Computed values

MEAM (force field) run on SiC3 [P-4m2, tetragonal] (remark: doubtful: the cell and its end members may not have kept one structure) finished: ΔE_mix vs. Fd-3m Si and Fd-3m C = -33.68 meV per atom
PET-OMAD-S (machine-learned potential) run on L11 PtCu [R-3m, rhombohedral], neutral vacancy on the platinum sublattice, 32-site supercell, μ_Pt at the Pt-rich limit finished: formation energy = 1.9 eV
HSE06@PBE run on PbO [P4/nmm], sheet, 4 layers finished: computed E_g (direct) = 2.944 eV; vs measured: bulk PbO (P4/nmm): smallest direct gap 2.84 eV (300 K, optical absorption)
DFT (PBEsol) run on CaCo2As2, thin film exposing the (101) face, thickness: approx. 11 Å, indexing: ordered cell, substitution: P for outermost As finished: WF = 4.7 eV
DFT-LDA run on ZnSiPAs [R3m], neutral As-on-Zn antisite, 28-atom cell finished: electronic density of states near the Fermi level (within about 0.4 eV) = 0.176 states/eV per atom
DFT (PBEsol) run on Li2Pt (11-20) surface [P6/mmm, hexagonal], thickness t = 6.3 Å finished: average distance from each atom to its closest neighbor = 2.416 Å, film thickness (nucleus to nucleus) = 4.165 Å, min. internuclear distance = 2.284 Å
r2SCAN meta-GGA run on Sn4PbS3Te2 (11-20) surface [R3m, rhombohedral], thickness t = 8.6 Å (remark: doubtful: it includes the strain energy of another functional's geometry) finished: surface energy γ = 0.1 J m-2
r2SCAN meta-GGA run on zinc-blende InSb (110) surface [F-43m, cubic], thickness t = 18.8 Å (remark: doubtful: it includes the strain energy of another functional's geometry) finished: surface energy γ = 0.4 J m-2